Crystal & Symmetry & Case & Method & Remark & Result & expt. \\
\hline
BaSrHfZrO6 & Pmmm & - & PBEsol & - & volume 14 Å³/atom & - \\
Sc$_3$B$_5$N$_8$ & P3m1 & constrained to the Al$_3$B$_5$N$_8$ lattice & LDA & - & density of states within about 0.4 eV of the Fermi level 0.269 states/eV per atom & - \\
Zr$_2$SnBaO$_6$ & P4/mmm & - & SevenNet-0 (machine-learned potential) & - & formation energy -2.8 eV/atom & - \\
orthorhombic bismuth fluoride & - & ε$_{biax}$ = -1% in the (001) plane & PBEsol & - & volume 13 Å³/atom & unstrained BiF3 (Fm-3m): volume = 12.09 Å³/atom (295 K, diffraction) \\
CuLiBr$_2$ & P$\bar{4}$m2 & ε$_{biax}$ = -1.5% in the (001) plane & PBE+D3 & doubtful: it relaxed to a cell whose proportions differ from the given one's by over 8% & calculated smallest direct gap 1.407 eV & - \\
NiMo$_3$Ti$_2$ & Cm & - & r2SCAN & - & calculated band gap 0.0 eV & - \\
Sn$_2$CoMnO$_6$ & R3 & -3.6% equibiaxial strain in (0001), other strain components zero & PBEsol & - & net magnetic moment 0.2 μB/atom & - \\
Bi2SeTe2 & - & sheet & HSEsol & doubtful & ionization energy 6.3 eV & - \\